According to SCAN, monoclinic Cd$_{2}$P$_{3}$I(001) (C2/c, monoclinic) (11.1 Å film) has an ionization potential (IP) of 5.11 eV. At the HSE06@PBE level, a neutral S vacancy (next to 4 Bi and 2 Sb) in a sheet of Bi3SbS3Te3 (20-atom cell) (remark: doubtful) shows an ionization potential (IP) of 5.14 eV. At the PBE+D3(BJ) level, orthorhombic AlGaInP$_{3}$(010) (Imm2, orthorhombic) (7.9 Å film) shows an ionization potential (IP) of 5.38 eV. According to RPBE, a Si$_{Bi}$ center in a sheet of bismuth telluride iodide (BiTeI) (under +0.75% of biaxial strain in its plane, 25% Si) (remark: doubtful) has an ionization potential (IP) of 5.10 eV. According to DFT-LDA, a freestanding sheet of monoclinic ZrHf$_{2}$Se$_{6}$ (C2/m, monoclinic) (2 layers) has an ionization potential (IP) of 5.79 eV. At the PBE0@PBE level, orthorhombic Al$_{2}$BN$_{3}$(100) (Cmc2$_{1}$, orthorhombic) (8.9 Å film) shows an ionization potential (IP) of 6.14 eV. At the HSE06 hybrid DFT level, the (10-10) surface of ScGaN2 (R-3m) (5.4 Å film) shows an ionization potential (IP) of 3.93 eV. As measured, GaSe (P-6m2) has an ionisation energy of 5.4 eV (ultraviolet photoemission in ultrahigh vacuum). According to DFT-LDA, a freestanding sheet of delta-gallium(II) selenide (3 layers) has an ionization potential (IP) of 5.32 eV. Measurements on GaP (F-43m) find an ionisation energy of 6.01 eV. According to HSE06@PBE, the (11-20) surface of wurtzite GaP (P63mc) (5.7 Å film) has an ionization potential (IP) of 6.11 eV. According to PBE0@PBE, the (11-20) surface of ZrSiC2 (P3m1) (6.6 Å film) has an ionization potential (IP) of 4.58 eV. At the DFT (PBE) level, a thin film exposing the (110) face of gallium(III) nitride (GaN) (about 10 Å thick, with In for the outermost Ga) shows an ionization potential (IP) of 4.54 eV. According to DFT (PBEsol), the (11-20) surface of alpha-LiGaO2 (R-3m) (8.7 Å film) has an ionization potential (IP) of 5.99 eV.